First-principles data

1. Ruddlesden-Popper Ba2ZrS4: DFT (PBE) mean atomic volume 28 Å³ per atom
2. trigonal ordered Sn1.5Ge0.5C (P3m1): DFT-LDA mean atomic volume 20 Å³ per atom
3. orthorhombic ordered Ge0.25Si0.75 (Fmm2): GFN1-xTB (tight binding) mean atomic volume 24 Å³ per atom
4. AlB2N3 (Cm): DFT (PBE) mean atomic volume 9 Å³ per atom
5. orthorhombic ordered Ga0.25Al0.75As (Amm2), -2.4% biaxial strain in the (100) plane: GFN1-xTB (tight binding) mean atomic volume 22 Å³ per atom
6. MgZnO2 (P3m1), +0.5% biaxial strain in the (0001) plane: PET-OMat-S (machine-learned potential) mean atomic volume 12 Å³ per atom
7. orthorhombic In3PAs2 (Imm2): SevenNet-l3i5 (machine-learned potential) mean atomic volume 29 Å³ per atom
8. trigonal K2As2SnS6 (P-3): rev-vdW-DF2 mean atomic volume 26 Å³ per atom; vs experiment: volume = 25.59 Å³/atom (293 K, diffraction)
9. monoclinic ordered Si1.5Ge0.5C (Cm), at 6 GPa: GFN1-xTB (tight binding) mean atomic volume 14 Å³ per atom
10. cubic ZrTaCl6 (Fm-3m): SevenNet-0 (machine-learned potential) mean atomic volume 30 Å³ per atom
11. monoclinic ordered Ga1.5Al0.5O3 (Cm): PET-OMat-S (machine-learned potential) mean atomic volume 11 Å³ per atom
12. C15b Laves phase MgCu4Sn, +2% uniaxial strain along [110]: PET-OMat-S (machine-learned potential) mean atomic volume 15 Å³ per atom
13. orthorhombic Y2Ni3P5 (Ibam): DFT (PBE) mean atomic volume 15 Å³ per atom
14. YBiAl2O6 (R32): DFT (r2SCAN) mean atomic volume 10 Å³ per atom
15. monoclinic RuBi2FeO6 (C2/m): PET-OMat-S (machine-learned potential) mean atomic volume 13 Å³ per atom
16. cubic rubidium auride (Pm-3m), -4.5% biaxial strain in the (001) plane: DFT (PBE) mean atomic volume 35 Å³ per atom; vs experiment: unstrained RbAu (Pm-3m): volume = 34.41 Å³/atom (293 K, diffraction)